{"compound": "pyrite-type PdAs2", "method": "DFT-r2SCAN", "volume [Å³ per atom]": 18.3, "expt.": "volume = 17.87 Å³/atom (diffraction)"}
{"compound": "ordered ZnS0.5Se0.5", "space_group": "P6_3mc", "method": "Stillinger-Weber (force field)", "volume [Å³ per atom]": 21.4}